Experiment gives LaCrO3 (Pnma) a formation enthalpy of -1536 kJ/mol (298.15 K, from solid-state cell emf measured at 875-1175 K).
Q: What does r²SCAN+U give for rhombohedral lanthanum orthochromite?
A: The formation energy is -3.20 eV/atom.

Task: estimate the r²SCAN result for In3SnO6 (R-3).
Answer: formation energy -1.77 eV/atom

Q: What does r²SCAN+rVV10 give for trigonal GaNaTe₂ (P3m1)?
A: The formation energy is -0.51 eV/atom.

Task: estimate the HSE result for MgZnS2 (Pmn21).
Answer: formation energy -1.26 eV/atom

Task: estimate the r²SCAN+rVV10 result for monoclinic FeSbSe (P2₁/c).
Answer: formation energy -0.17 eV/atom

Q: What does r²SCAN give for tetragonal dizirconium carbide (Zr₂C) (P4₂/mnm)?
A: The formation energy is -0.67 eV/atom.

Q: What does r²SCAN give for tetragonal Ag₇Y₂O₂Br₇Cl₂ (I4/mmm)?
A: The formation energy is -1.31 eV/atom.

Q: What does HSE give for trigonal ZnBi₃Ge₃As₅O₂₄ (P3)?
A: The formation energy is -1.39 eV/atom.